formula, space group, system, functional, remark, result, measured
K3Au3H4F2, Cm, -, r2SCAN, -, compression modulus 11 GPa, -
Ca5B3O9F, Cm, at 6 GPa, HSE06+BSE, -, binding energy of the first direct exciton 0.933 eV; refractive index at 589 nm including excitonic effects 1.760, -
ZnMoN2, P63/mmc, -, AM05, -, volume 9.6 Å³ per atom, -
Zr2CN4, P-3m1, -, PET-MAD-S 1.6 (machine-learned potential), -, modulus of rigidity (Hill average) 36.79 GPa; Young's modulus (Voigt–Reuss–Hill average) 103.0 GPa; c11 238.8 GPa; c12 151.4 GPa; c13 106.6 GPa; c33 341.3 GPa, -
Ag5AuZn4, C2, -, optB88-vdW, -, density of states within about 0.4 eV of the Fermi energy 0.251 states/eV per atom, -
Au3Ag2, C2/m, "+2.4% biaxial strain in the (001) plane, other dimensions held", PBEsol, -, density of states within about 0.2 eV of the Fermi energy 0.269 states/eV per atom; energy relative to the unstrained structure 17.68 meV/atom; average of the two in-plane principal stresses (tension taken as positive) 6.540 GPa, -
K4ZnSb2, R-3m, -, r2SCAN, -, mean clamped-ion dielectric constant 4.681; polarization-averaged long-wavelength refractive index 2.163, -
MgHg2Zn3O6, P3m1, -, HSE06, -, electron band mass 0.19 mₑ, -
Ga7N2P4As, R3m, -, MACE-MPA-0 (machine-learned potential), -, compression modulus 82 GPa, -
LaZrN2, R-3m, -, PBEsol, -, volume 14.2 Å³ per atom, -
CuAu-ordered InCuS2, P-4m2, -, r2SCAN, -, hole conductivity effective mass (directional harmonic mean) 0.224 mₑ, "InCuS2 (roquesite, I-42d): hole mass = 1.3 m_e (Hall effect)"
Pd3In, Pmmn, -, HSE06, without LO-TO splitting, highest-frequency Γ mode without LO–TO splitting 200 cm^-1, -
Rh2GaSi2, C2/m, -, PBEsol+DMFT, -, theoretical E_gap 0.00 eV, -
NiAs-type niobium monosulfide, P63/mmc, +3% biaxial strain in the (10-10) plane, AM05, -, theoretical E_gap 0.00 eV, -
ZrPd2In, P63/mmc, -, PET-OMAD-S (machine-learned potential), -, "c44 29.82 GPa; isotropic Poisson ratio (VRH) 0.366; longitudinal wave velocity of the polycrystalline aggregate 4.524 km/s; speed of sound (shear waves, polycrystal) 2.080 km/s; Debye temperature Θ_D from the average sound velocity 265.4 K", "ZrPd2In (Heusler, Fm-3m): Debye temperature = 236 K (ceramic, calorimetric, specific heat)"
Mo2Ru3Ni, P3m1, -, r2SCAN+rVV10, -, density of states within about 0.2 eV of the Fermi energy 1.008 states/eV per atom, -